Calculated properties

DFT-r2SCAN predicts that tetragonal SrLaSc₃RuSn₂ (P4/mmm) has a V/N of 27 A^3/atom. r2SCAN+rVV10 gives Sc4BiAs3 (Pm-3m) a V/N of 22 A^3/atom. DFT-r2SCAN predicts that V5B12 (P6/mmm) has a V/N of 8 A^3/atom. r2SCAN+rVV10 predicts that rhombohedral HgTiNbAsS₂ (R3m) has a V/N of 20 A^3/atom. r2SCAN+rVV10 gives tetragonal Cs₁₂HfSiTe₂F₁₆ (P4/mmm) a V/N of 25 A^3/atom. DFT-r2SCAN gives hexagonal Nb₂SiC (P6₃/mmc) a V/N of 14 A^3/atom. r2SCAN+rVV10 predicts that CsTi9In2Bi5 (Amm2) has a V/N of 25 A^3/atom. DFT-r2SCAN predicts that rhombohedral Rb₃HfSbO₆ (R3̄c) has a V/N of 18 A^3/atom. DFT-r2SCAN predicts that triclinic Pt₁₀As₃Te₁₇ (P1) has a V/N of 25 A^3/atom. DFT-HSE06 gives tetragonal Be₂SiCN₄ (I4̄) a V/N of 7 A^3/atom. r2SCAN+rVV10 gives Ca4TlN (Cmcm) a V/N of 26 A^3/atom. DFT-r2SCAN gives triclinic GeV₁₆S₂₄ (P1̄) a V/N of 18 A^3/atom. DFT-r2SCAN predicts that triclinic Ag₈MnGa₇O₈SeS₇ (P1) has a V/N of 19 A^3/atom. DFT-r2SCAN predicts that tetragonal CaLaAlO₄ (I4mm) has a V/N of 12 A^3/atom. DFT-r2SCAN predicts that rhombohedral Gd₄Hf₃O₁₂ (R3) has a V/N of 13 A^3/atom. DFT-r2SCAN gives trigonal magnesium metastannate (MgSnO₃) (P3̄1c) a V/N of 11 A^3/atom. r2SCAN+rVV10 predicts that monoclinic NiPdAs₄ (P2₁/c) has a V/N of 17 A^3/atom. DFT-r2SCAN predicts that tetragonal TaW₈Re₄Si₂₆ (I4/m) has a V/N of 13 A^3/atom. r2SCAN+rVV10 predicts that orthorhombic Bi₃SbSe₆ (Pmc2₁) has a V/N of 28 A^3/atom. DFT-r2SCAN gives tetragonal Hf₂Nb₃C₂ (I4/mmm) a V/N of 15 A^3/atom. r2SCAN+rVV10 predicts that tetragonal Sn₃GeS₈ (P4̄) has a V/N of 26 A^3/atom. r2SCAN+rVV10 gives orthorhombic Ba₅P₃ (Cmcm) a V/N of 47 A^3/atom. HSE06+D3 predicts that monoclinic Y₂Cd₂(OH)₆Cl₃F (P2₁/m) has a V/N of 13 A^3/atom. HSE06+D3 predicts that CuCl2 (Pnnm) has a V/N of 21 A^3/atom. Measurements on CuCl2 (C2/m) find a volume of 21.92 Å³/atom (diffraction). DFT-r2SCAN predicts that hexagonal MgNi₃B₂ (P6₂22) has a V/N of 10 A^3/atom. r2SCAN+rVV10 predicts that trigonal Si₁₆O₃₁ (P312) has a V/N of 15 A^3/atom. DFT-r2SCAN predicts that cubic Sc₆Ti₂₀WC₂₆ (Fm3̄m) has a V/N of 11 A^3/atom. DFT-r2SCAN predicts that triclinic Ti₉O₁₇ (P1̄) has a V/N of 11 A^3/atom. Experiment gives it a volume of 10.45 Å³/atom (diffraction). DFT-r2SCAN predicts that orthorhombic molybdenum(IV) oxide (MoO₂) (Pbcn) has a V/N of 11 A^3/atom. Measurements on MoO2 (P21/c) find a volume of 10.83 Å³/atom (diffraction). DFT-r2SCAN gives rhombohedral NiPt₃ (R3̄m) a V/N of 14 A^3/atom. DFT-r2SCAN gives orthorhombic Sr₂Ca₄Bi₂MgSiO₆ (Cmcm) a V/N of 20 A^3/atom. DFT-r2SCAN predicts that tetragonal Cu₂CdSiO₄ (I4̄2m) has a V/N of 12 A^3/atom.